DFT results

compound & symmetry & system & method & remark & result & observed \\
\hline
KBO$_2$ & R$\bar{3}$c, No. 167 & - & PBE+D3 & - & heat of formation -2.35 eV/atom & formation enthalpy -981.6 kJ/mol (298.15 K) \\
Ni2TiAl & Fm-3m & - & vdW-DF3-opt2 & - & a-axis length 5.857 Å & a = 5.87 Å (Cu2AlMn type (L21)) \\
skutterudite CoP$_3$ & - & - & PBE0 & - & a-axis length 7.655 Å & a = 7.706 Å (skutterudite) \\
calcite-type FeCO$_3$ & - & - & MS2 & - & heat of formation -1.31 eV/atom & formation enthalpy -740.6 kJ/mol (298 K) \\
theta-Fe4Al13 & C2/m & - & r2SCAN+D4 & - & speed of sound for longitudinal waves 7.46 km/s; shear wave velocity 4.51 km/s; Θ$_D$ 613 K & - \\
fluorite CaF$_2$ & - & - & r2SCAN0 & - & bulk modulus 92 GPa & bulk modulus 86.4 GPa (fluorite, isotropic polycrystalline average) \\
tremolite (Ca$_2$Mg$_5$Si$_8$O$_{22}$(OH)$_2$) & - & - & revPBE+D3 & - & low-frequency dielectric constant 6.9 & static permittivity 8 (tremolite, 298 K) \\
Y-211 (BaY$_2$CuO$_5$) & - & - & r2SCAN+rVV10 & in its own antiferromagnetic order & magnetic moment 0.00 μ_B/atom & - \\
CoSb$_3$ & Im$\bar{3}$, No. 204 & - & rev-vdW-DF2 & - & bulk modulus 88 GPa & bulk modulus 95 GPa (skutterudite (CoAs3 type), powder, high-pressure XRD) \\
EuGa$_2$Se$_4$ & Fddd, No. 70 & - & B3LYP & - & Eu spin moment 6.96 μB & - \\
L12 LuPt$_3$ & Pm$\bar{3}$m, No. 221 & structure relaxed at the r²SCAN level & RPA & - & heat of formation -1.04 eV/atom & - \\
A15 Ti$_3$Au & - & - & OFR2 & - & heat of formation -0.38 eV/atom & - \\
orthorhombic Ba$_2$SiO$_4$ & - & - & vdW-DF2 & - & heat of formation -3.26 eV/atom & formation enthalpy -2287.8 kJ/mol, or -3.3874 eV/atom (298 K) \\
BaMnF$_4$ & Cmc2$_1$, No. 36 & - & optB86b-vdW & - & C$_{33}$ 61.7 GPa; C$_{44}$ 18.2 GPa; C$_{66}$ 22.7 GPa & - \\
lacunar spinel AlV$_4$S$_8$ & F$\bar{4}$3m, No. 216 & - & PBE+D3 & - & V spin moment 0.58 μB & - \\
Th3P4-type La$_3$S$_4$ & - & - & RPBE & - & mean atomic volume 24.6 Å³/atom & volume 23.76 Å³/atom (diffraction) \\
MoOCl$_2$ & C2/m, No. 12 & - & PBE+U & in its own antiferromagnetic order & magnetic moment 0.00 μ_B/atom & - \\
BaHo$_2$ZnO$_5$ & Pnma, No. 62 & - & DFT (PBEsol) & 4f levels left out & computed direct band gap 3.06 eV & - \\
K2Mn(SO4)2·2H2O & P-1 & on the r2SCAN+U structure & LC-ωPBE & - & computed direct band gap 11.68 eV & - \\
Cs$_2$HfF$_6$ & P$\bar{3}$m1, No. 164 & - & vdW-DF-cx & - & mean atomic volume 19.7 Å³/atom & volume 19.65 Å³/atom (diffraction) \\
SrIn2O4 & Pnma & - & r2SCAN+D4 & - & mean atomic volume 13.2 Å³/atom & volume 13.10 Å³/atom (diffraction) \\
zinc-blende InP & F-43m & - & r2SCAN0 & - & NAC-corrected ω$_{max}$ at Γ 354 1/cm; Γ-point LO phonon wavenumber 354 1/cm & zone-centre LO phonon 351 cm⁻¹ (300 K, Raman) \\
calcite CaCO$_3$ & - & - & BLYP & - & heat of formation -2.33 eV/atom & formation enthalpy -1206.9 kJ/mol (298 K) \\
CsTmZnTe$_3$ & Cmcm, No. 63 & - & PBE+D3 & - & heat of formation -1.06 eV/atom & - \\
Be3Al2Si6O18 & P6/mcc & - & HSEsol & - & C$_{33}$ 296 GPa; C$_{44}$ 65.8 GPa; C$_{66}$ 89.8 GPa & C33 265 GPa (beryl, single crystal, 298 K, sea-green natural crystal), C44 65.3 GPa (beryl, single crystal, 298 K), C66 86.6 GPa (beryl, single crystal, bending and twisting rods) \\
SmBiW$_2$O$_9$ & Pnma, No. 62 & - & revPBE+D3 & - & mean atomic volume 14.3 Å³/atom & volume 14.09 Å³/atom (293 K, diffraction) \\
rhombohedral TiF$_3$ & - & - & DFT (LDA) & - & Ti spin moment 0.50 μB & - \\
NaInO$_2$ & R$\bar{3}$m, No. 166 & - & DFT (r2SCAN) & - & a-axis length 3.241 Å; unit-cell parameter c 16.317 Å & a = 3.235, c = 16.35 Å (CsCl2I type) \\
WCl$_4$ & C2/m, No. 12 & - & r2SCAN0 & - & computed bandgap energy 2.18 eV & - \\
ScSI & Pmmn, No. 59 & structure from r2SCAN with the rVV10 vdW correction & evGW0 & - & computed bandgap energy 3.74 eV & - \\
Ba$_3$ZnSb$_2$O$_9$ & P6$_3$/mmc, No. 194 & - & DFT (LDA) & of the electrons alone, at long wavelengths & RI 2.10; Δn 0.0337 & - \\
rutile NiF2 & P42/mnm & - & rVV10 & - & heat of formation -1.89 eV/atom & formation enthalpy -159.5 kcal/mol (rutile) \\